Compound, Symmetry, Case, Method, Remark, Result, measured
AlInS3, #36, hole carriers, r2SCAN with spin–orbit coupling, -, Seebeck coefficient at 300 K (doping 1e+18 per cm³) 594 μV/K; Seebeck coefficient at 300 K (doping 1e+19 per cm³) 397 μV/K; Seebeck coefficient at 300 K (doping 1e+20 per cm³) 212 μV/K; Seebeck coefficient at 300 K (doping 1e+21 per cm³) 82 μV/K, -
ZnMg3Se4, #215, -, r2SCAN+rVV10, -, highest phonon frequency 343 cm-1; highest longitudinal phonon frequency at gamma 343 cm-1; mean phonon frequency 184 cm-1; Debye temperature of the mean phonon frequency 352 K; widest phonon gap 63 cm-1; zero point energy 34.2 meV/atom, -
orthorhombic InLaO3, #62, -, r²SCAN, -, mean linear thermal expansion (100 K) 3.7 ppm/K; mean linear thermal expansion (200 K) 6.4 ppm/K; mean linear thermal expansion (300 K) 7.8 ppm/K; mean linear thermal expansion (400 K) 8.4 ppm/K; mean linear thermal expansion (500 K) 8.7 ppm/K; mean linear thermal expansion (700 K) 9.1 ppm/K, "linear thermal expansion coefficient 8.4 10⁻⁶/K (polycrystal, 300 to 1100 K, quartz dilatometer)"
In2TeSe, #187, -, r2SCAN+rVV10, -, mean on site force constant (In) 116 N/m; mean on site force constant (Te) 108 N/m; mean on site force constant (Se) 97 N/m, -
chalcopyrite SnCdP2, -, -, r²SCAN, -, "rms displacement along one axis (P, 0 K) 5.0 pm; rms displacement along one axis (P, 300 K) 9.7 pm; rms displacement along one axis (Cd, 0 K) 4.5 pm; rms displacement along one axis (Cd, 300 K) 11.8 pm; rms displacement along one axis (Sn, 0 K) 3.8 pm; rms displacement along one axis (Sn, 300 K) 9.4 pm", -
Bi2SmO4Br, #123, for T = 300 K, r²SCAN, -, lattice thermal conductivity (a) 9.6 W/(m K); lattice thermal conductivity (b) 9.6 W/(m K); lattice thermal conductivity (c) 1.5 W/(m K), -
AlNbO4, Pbcn, electrons, r2SCAN with spin–orbit coupling, -, Seebeck coefficient at 300 K (doping 1e+18 per cm³) -618 μV/K; Seebeck coefficient at 300 K (doping 1e+19 per cm³) -420 μV/K; Seebeck coefficient at 300 K (doping 1e+20 per cm³) -228 μV/K; Seebeck coefficient at 300 K (doping 1e+21 per cm³) -73 μV/K, -
RhZnLa2O6, #14, -, r²SCAN, "may be too low, without LO-TO splitting", highest phonon frequency 651 cm-1, -
Cu3As2O8, #2, for T = 300 K, r²SCAN, -, median speed (heat carriers along the best direction) 2.5 km/s; median lifetime (heat carriers along the best direction) 10 ps, -
X1-Y2SiO5, -, -, r²SCAN, -, electron Frohlich coupling 3.73; electron polaron binding 260 meV; electron polaron mass 3.4 m_e; hole Frohlich coupling 6.62; mean longitudinal polar phonon 66 meV, -
CdMgO2, #166, -, r²SCAN, -, rms displacement along one axis at 298 K (Mg) 0.073 Å; rms displacement along one axis at 298 K (Cd) 0.070 Å; rms displacement along one axis at 298 K (O) 0.075 Å, -
tetragonal double perovskite GaSr2SbO6, -, hole carriers, HSE06 with spin–orbit coupling, -, Seebeck coefficient at 900 K (doping 1e+18 per cm³) 823 μV/K; Seebeck coefficient at 900 K (doping 1e+19 per cm³) 625 μV/K; Seebeck coefficient at 900 K (doping 1e+20 per cm³) 426 μV/K; Seebeck coefficient at 900 K (doping 1e+21 per cm³) 229 μV/K, -